Computed values

In the lab, Hg3O2Cl2 (P21/c) shows a density of 8.53 g/cm³ (black monoclinic). Hg3O2Cl2 in P21/c was studied in r2SCAN+rVV10, where its crystal density equals 7.90 g/cm^3, its energy above the lowest-energy combination of other phases equals 42 meV/atom and its cohesive energy of the solid equals 2.11 eV atom⁻¹.

Within DFT-r2SCAN, the (110) surface of LiRhAl2 in Cmme is found to have an E_surf of 1.20 J/m².

Within DFT-r2SCAN, trigonal Sr₉Lu₃ScGa₂O₁₈ in P3̄c1, #165 is found to have a compression modulus of 113 GPa.

Within DFT-r2SCAN, Ti13Sn8N7 in R-3m is found to have a cell volume per atom of 14.9 Å3/atom.

rhombohedral Ra₃(AsO₄)₂ in R3̄m, #166 was studied in DFT-r2SCAN, where its crystal density equals 7.22 g/cm^3, its energy above the lowest-energy combination of other phases equals -182 meV/atom and its cohesive energy of the solid equals 4.98 eV atom⁻¹.

Within DFT-r2SCAN, the (001) surface of TaNb in P42/mmc is found to have an E_surf of 2.45 J/m².

Measurements on ZnSc2Se4 (Fd-3m) find a band gap of 1.35 eV (powder, diffuse reflectance). orthorhombic ZnSc₂Se₄ in Pnma, #62 was studied in r2SCAN+rVV10, where its computed band gap equals 1.46 eV.

trigonal Pt₂In₃ in P3̄m1, #164 was studied in RPBE (remark: on (01−11)), where its RPBE potential of zero charge U_PZC equals -0.77 V and its electrochemical double layer capacitance per unit area at the RPBE level equals 16.8 μF/cm².

CsSi13P3 in Pmmn was studied in r2SCAN+rVV10, where its heat of formation equals -0.15 eV atom⁻¹.

Within DFT-r2SCAN, orthorhombic ScHf₃O₆ in Cmm2, #35 is found to have a heat of formation of -3.41 eV atom⁻¹.

Within DFT-r2SCAN, trigonal Ir₅Si₄ in P3̄m1, #164 is found to have a crystal density of 13.13 g/cm^3, a cohesive energy of the solid of 6.57 eV atom⁻¹ and a D(EF) of 0.542 per eV per atom.

a (1 0 1)-oriented orthorhombic Al₂VO₄ surface in Imma, #74 was studied in DFT-r2SCAN (remark: may be polar), where its E_surf equals 1.06 J/m².

monoclinic Al₃AsS₃ in Pc, #7 was studied in r2SCAN+rVV10, where its cell volume per atom equals 22.2 Å3/atom.

Within DFT-r2SCAN, orthorhombic ReOsSi₂P in Pbcn, #60 is found to have a compression modulus of 247 GPa.

Within G0W0 with spin-orbit coupling, Ag2Hg2SiSe2S3 in C2 is found to have a computed band gap of 1.35 eV.

a (011̄5)-oriented rhombohedral Sr₂Mg₂ON₂ surface in R3̄m, #166 was studied in DFT-r2SCAN, where its valence band maximum below the vacuum level equals 2.99 eV.